| Compound | Space group | System | expt. | Method | Calculated band gap [eV] |
|---|---|---|---|---|---|
| AgSe | F-43m | - | - | PBE+D3(BJ) | 0.00 |
| ReMoO6 | P2_1/m | shear strain of +4.5% between the [001] and [010] directions | - | DFT (PBE) | 0.00 |
| Li7TaO6 | R3 | - | - | HSE06@PBE | 6.46 |
| LaYO3 | P-3m1 | under biaxial strain of +3.6% in the (0001) plane | - | RPBE | 3.52 |
| defect stannite ZnGa2S4 | - | - | - | HSE06@PBE | 3.12 |
| 2H-WSSe | P63mc | +3.6% shear strain between [0001] and [11-20] | WSSe (P3m1): optical gap = 1.84 eV (film, 1 layer, photoluminescence band centre) | GW (G₀W₀@PBEsol) | 1.13 |
| Zr3HfO8 | P4/mmm | at a pressure of 4.5 GPa | - | B3LYP+D3(BJ) | 5.51 |
| InGa3Se4 | Cm | - | - | HSE06@PBE | 1.41 |